When Sn (P63/mmc) is calculated with GGA-PBEsol, the V/N is 34.8 Å^3/atom. Experiment gives Sn (I41/amd) a volume of 27.05 Å³/atom (diffraction).

We ran PET-OMat-S (machine-learned potential) on Ti2GaAl (Cmmm) (+1.5% uniaxial strain along [010]) and found that its total energy per atom referenced to zero strain is 1.319 meV atom⁻¹ and its uniaxial stress (tension positive) is 1.790 GPa.

When tetragonal Co1 Ga5 Ti1 (P4/mmm) (-1% strain applied along the [001] axis) is calculated with GGA-PBE, the V/N is 15.4 Å^3/atom.

We ran MACE-MPA-0 (machine-learned potential) on trigonal Cu2 Ga1 O4 Sc1 (P3̄m1) and found that its V/N is 12.4 Å^3/atom.